1. tetragonal BST 50/50 (P4/mmm): PBEsol calculated smallest direct gap 2.022 eV [measured: BaSrTi2O6 (alloy, Pm-3m): smallest direct gap 3.96 eV (film, optical transmittance)]